Calculations on K<sub>2</sub>ZrF<sub>6</sub> (potassium hexafluorozirconate) (C2/c) with PBEsol (remark: doubtful) yield a mean distance to the nearest neighbour of 2.208 Å and a lattice constant c of 6.913 Å. When it is measured, a = 6.566, b = 11.444, c = 6.942 Å (295 K, synchrotron powder X-ray diffraction, on the paper's own axes).
Calculations on the InGaAsSb(11-20) surface (R3m) (8.8 Å thick layer) with PBE yield a mean distance to the nearest neighbour of 2.578 Å, a distance between the film's outermost nuclei of 7.204 Å and a shortest distance between two atoms of 2.465 Å.
Calculations on the AlCu(10-10) surface (R-3m) (4.8 Å thick layer) with PBEsol yield a mean distance to the nearest neighbour of 2.468 Å, a distance between the film's outermost nuclei of 3.984 Å and a shortest distance between two atoms of 2.457 Å.
Calculations on the SrAl<sub>4</sub>(100) surface (I4/mmm) (6.6 Å thick layer) with PBEsol yield a mean distance to the nearest neighbour of 2.803 Å, a distance between the film's outermost nuclei of 4.739 Å and a shortest distance between two atoms of 2.612 Å.
Calculations on the (010) surface of AgCuS (Cmcm) (10.3 Å film) with PBE yield a mean distance to the nearest neighbour of 2.288 Å, a distance between the film's outermost nuclei of 9.356 Å and a shortest distance between two atoms of 2.142 Å.
Calculations on the (110) surface of WMo2 (I4/mmm) (4.4 Å film) with r2SCAN yield a mean distance to the nearest neighbour of 2.563 Å, a distance between the film's outermost nuclei of 2.049 Å and a shortest distance between two atoms of 2.563 Å.
Calculations on the (100) surface of BaLiTeF (P4/nmm) (4.5 Å film) with PBEsol yield a mean distance to the nearest neighbour of 2.575 Å, a distance between the film's outermost nuclei of 3.085 Å and a shortest distance between two atoms of 2.529 Å.
With PBE, we obtain for the (11-20) surface of Ti2PBr (P-6m2) (6.7 Å film) a mean distance to the nearest neighbour of 2.445 Å, a distance between the film's outermost nuclei of 5.933 Å and a shortest distance between two atoms of 2.348 Å.
Calculations on the (11-20) surface of KMgAs (P63mc) (6.7 Å film) with PBEsol yield a mean distance to the nearest neighbour of 2.743 Å, a distance between the film's outermost nuclei of 5.468 Å and a shortest distance between two atoms of 2.444 Å.
With PBEsol, we obtain for the (010) surface of TiCoSi (Pnma) (5.5 Å film) a mean distance to the nearest neighbour of 2.349 Å, a distance between the film's outermost nuclei of 3.894 Å and a shortest distance between two atoms of 2.279 Å.
Calculations on the ZnGePAs(11-20) surface (R3m) (3.9 Å thick layer) with PBEsol yield a mean distance to the nearest neighbour of 2.281 Å, a distance between the film's outermost nuclei of 2.600 Å and a shortest distance between two atoms of 2.237 Å.
With r2SCAN, we obtain for the (100) surface of Hf2CSi (Imm2) (7.7 Å film) a mean distance to the nearest neighbour of 2.180 Å, a distance between the film's outermost nuclei of 6.577 Å and a shortest distance between two atoms of 1.898 Å.
Calculations on the Cu<sub>2</sub>Zn(001) surface (Cmcm) (7.4 Å thick layer) with PBEsol yield a mean distance to the nearest neighbour of 2.518 Å, a distance between the film's outermost nuclei of 5.551 Å and a shortest distance between two atoms of 2.510 Å.
Calculations on the (010) surface of Nb2As3P (Cm) (6.7 Å film) with r2SCAN yield a mean distance to the nearest neighbour of 2.514 Å, a distance between the film's outermost nuclei of 5.257 Å and a shortest distance between two atoms of 2.445 Å.
With PBEsol, we obtain for the (100) surface of Ga2AlNP2 (Imm2) (3.6 Å film) a mean distance to the nearest neighbour of 2.071 Å, a distance between the film's outermost nuclei of 4.216 Å and a shortest distance between two atoms of 1.801 Å.
With PBEsol, we obtain for the HfTa<sub>2</sub>Nb<sub>2</sub>C<sub>5</sub>(010) surface (Cm) (8.9 Å thick layer) a mean distance to the nearest neighbour of 2.140 Å, a distance between the film's outermost nuclei of 6.804 Å and a shortest distance between two atoms of 2.043 Å.
With PBEsol, we obtain for the (11-20) surface of Hf2Zr2CN3 (P-3m1) (6.3 Å film) a mean distance to the nearest neighbour of 2.138 Å, a distance between the film's outermost nuclei of 4.623 Å and a shortest distance between two atoms of 2.063 Å.
With r2SCAN, we obtain for the (001) facet of BaCuO<sub>2</sub> (barium cuprate) (Cmcm) (8.0 Å thick layer) a mean distance to the nearest neighbour of 2.056 Å, a distance between the film's outermost nuclei of 6.113 Å and a shortest distance between two atoms of 1.852 Å.
With PBEsol, we obtain for the CoFe(001) surface (Imma) (11.9 Å thick layer) a mean distance to the nearest neighbour of 2.391 Å, a distance between the film's outermost nuclei of 9.989 Å and a shortest distance between two atoms of 2.340 Å.
Calculations on an atomically thin sheet of Bi<sub>3</sub>SbTe<sub>6</sub> (Pm) (3-layer stack) with PBE+D3(BJ) yield a mean distance to the nearest neighbour of 3.062 Å, a height between the outermost atoms of 27.75 Å and a mean spacing of the layers of 10.12 Å.
Calculations on an atomically thin sheet of MnBiInTe<sub>4</sub> (R3m) (1L nanosheet) with PBE+D3(BJ) yield a mean distance to the nearest neighbour of 2.908 Å, a height between the outermost atoms of 10.65 Å and a lattice constant a of 4.202 Å.
Calculations on the TiGeSb(100) surface (P4/nmm) (3.7 Å thick layer) with PBEsol yield a mean distance to the nearest neighbour of 2.618 Å, a distance between the film's outermost nuclei of 2.127 Å and a shortest distance between two atoms of 2.536 Å.
With LDA, we obtain for the FeTi<sub>2</sub>S<sub>4</sub>(001) surface (C2/m) (15.0 Å thick layer) (remark: doubtful) a mean distance to the nearest neighbour of 2.261 Å, a distance between the film's outermost nuclei of 14.46 Å and a shortest distance between two atoms of 2.205 Å.
With PBE, we obtain for the (11-20) surface of CdInAlO4 (R3m) (8.4 Å film) a mean distance to the nearest neighbour of 1.987 Å, a distance between the film's outermost nuclei of 7.388 Å and a shortest distance between two atoms of 1.790 Å.